DFT results

WSSe (space group R3m)
functional: HSE06@PBE
calculated band gap: 1.25 eV
experimental value: WSSe (R3m): optical gap 1.84 eV (film, 1 layer, photoluminescence band centre)

GaAlNP (space group R3m)
functional: PET-MAD-S 1.6 (machine-learned potential)
C44: 55.43 GPa

LaYPt4Ga4 (space group P4mm), (001) in-plane biaxial strain of +2%
functional: DFT-PBE
remark: doubtful
N(E_F): 0.668 states/eV per atom

ordered AlSe0.5S0.5, ultrathin sheet
functional: MACE-MPA-0 (machine-learned potential)
softest optical mode frequency at q = 0 (negative if unstable): 106.7 1/cm

HfWO4 (space group P4/mmm), biaxially strained by +3% in the (110) plane, cell otherwise fixed
functional: PET-MAD-S 1.6 (machine-learned potential)
E(ε) − E(0): 37.95 meV/atom
mean in-plane stress σ_∥ (positive = tensile): 18.61 GPa

Fe2Co2PtNi3 (space group P4mm)
functional: DFT-PBE
N(E) within ~0.2 eV of E_F: 0.688 states/eV per atom
spin polarisation near the Fermi level: -51.24 %
highest spin moment of any atom: 2.913 μ_B

Co4N (space group Pm-3m)
functional: DFT-PBE
incompressibility: 223 GPa

ordered Zr0.25Ti0.75Si0.5Ge0.5 (space group Pmm2), at 12 gigapascals
functional: DFT-PBE
calculated band gap: 0.00 eV